Task: estimate the r2SCAN result for zinc-blende AlP (shear strain of +1.5% between the [110] and [001] directions) (remark: doubtful).
Answer: electron effective mass 0.32 m0

Task: estimate the PBEsol result for Al4CoIr in Cmmm (-0.75% [100] uniaxial strain).
Answer: cell parameter a 5.377 Å, lattice parameter b 8.395 Å, cell length c 4.177 Å, theoretical density 6.324 g/cm3, average nearest-neighbor distance ⟨dNN⟩ 2.473 Å and shortest Ir–neighbor distance in the first coordination shell 2.492 Å

As measured, unstrained NiLa2O4 (Cmce) has a volume of 13.39 Å³/atom (diffraction).
Q: What does PET-OMat-S (machine-learned potential) give for NiLa2O4 in Fmmm (ε_biax = -2.4% in the (110) plane)?
A: The mean atomic volume is 13.4 Å³ per atom.

Q: What does r2SCAN+rVV10 give for VWS4 in P-3m1?
A: The magnetic moment is 0.16 μ_B/atom.

Task: estimate the LAK result for Al2RuWTi in I4mm (+1% [100] uniaxial strain).
Answer: D(E) averaged from about 0.2 eV below to about 0.2 eV above EF 0.638 states/eV per atom

Task: estimate the HSE06 result for ScLuO3 in I4/mcm.
Answer: calculated band gap Eg 4.24 eV

Task: estimate the PET-OMat-S (machine-learned potential) result for W3Ti in C2/m (+2% [010] uniaxial strain).
Answer: mean atomic volume 16.2 Å³ per atom

Task: estimate the MACE-MPA-0 (machine-learned potential) result for TaLi2SbO6 in P4/m (remark: without LO-TO splitting).
Answer: top zone-centre optical mode 823 cm-1